Computed values

TiNbC2 [R-3m], (11-20) surface, 9.3 Å film by DFT (PBE) -> electronic density of states near the Fermi level (within about 0.2 eV) 0.357 states/eV per atom
ordered Al0.5In0.5 [P4/mmm] by DFT (PBEsol) -> electronic density of states near the Fermi level (within about 0.4 eV) 0.427 states/eV per atom, polarization-averaged intraband plasma energy 11.91 eV, basal-plane Drude plasma energy ħω_p 11.43 eV, intraband plasma energy for polarisation parallel to the c axis 12.80 eV, (ρλ)_avg over directions 5.689 10⁻¹⁶ Ω m², ρ_0λ within the basal plane 6.101 10⁻¹⁶ Ω m²
ordered Si2.5Ge0.5C2 [Cm], neutral silicon vacancy defect (VSi) (site 3 of 5), 30-atom simulation cell, with respect to the elemental phases by r2SCAN meta-GGA -> defect formation enthalpy ΔH_f 4.67 eV
tantala (Ta2O5) [Pmmn], (010) face, film 19.7 angstroms in thickness by DFT-LDA -> computed bandgap energy 0.92 eV; vs observed: bulk Ta2O5 (Amm2): band gap = 4.0 eV (powder, diffuse reflectance)
AgAl [R-3m], (11-20) face, film 5.8 angstroms in thickness by PBE+D3(BJ) (remark: doubtful: it includes the strain energy of another functional's geometry) -> surface energy per unit area 1.34 J/m^2
Ti [Fm-3m], neutral Ti vacancy, 27-atom cell, from the pure elements by GFN1-xTB (tight binding) -> defect formation enthalpy ΔH_f 0.68 eV; vs observed: Ti (P63/mmc): vacancy formation energy = 1.27 eV
β′-AgCd, (110) face, film 7.0 angstroms in thickness by DFT (PBEsol) -> mean NN distance 2.862 angstrom, slab thickness d between the centres of the outermost atoms 4.961 angstrom, minimum distance between any two atoms 2.851 angstrom
arsenic(III) sulfide (As2S3) [P-1], free-standing 2D crystal, layer number N = 1 by PBE+D3(BJ) -> ionization potential 5.61 eV